DFT results

Task: estimate the PET-MAD-S 1.6 (machine-learned potential) result for ScPb2TaO6 in P4/mmm (at 16 GPa).
Answer: V/N 12.4 Å^3/atom

Q: What does SevenNet-0 (machine-learned potential) give for orthorhombic SrBF5 in Pmn2_1, #31?
A: The V/N is 12.7 Å^3/atom.

Q: What does rVV10 give for monoclinic C4H8CuN2O4 in P2_1/c, #14 (P = 4 GPa)?
A: The V/N is 7.3 Å^3/atom.
Experiment gives C4H8CuN2O4 (P21/c) at ambient pressure a volume of 8.43 Å³/atom (298 K, diffraction).

Q: What does MACE-MPA-0 (machine-learned potential) give for NbZrW2C4 in Imma (Imma order with 46% unlike pairs)?
A: The V/N is 11.2 Å^3/atom.

Task: estimate the SevenNet-l3i5 (machine-learned potential) result for rhombohedral La3SO3 in R-3, #148.
Answer: V/N 21.8 Å^3/atom

Q: What does GGA-PBEsol give for YbGaO3 in Pnma?
A: The V/N is 10.8 Å^3/atom.

Q: What does PET-MAD-S 1.6 (machine-learned potential) give for tetragonal Rb2GeClBr5 in I4mm, #107 (+2.4% equibiaxial strain in (001))?
A: The V/N is 32.2 Å^3/atom.

Task: estimate the GGA-PBEsol result for monoclinic In5GaAs2Sb4 in Cm, #8 (+0.5% equibiaxial strain in (010)).
Answer: V/N 31.6 Å^3/atom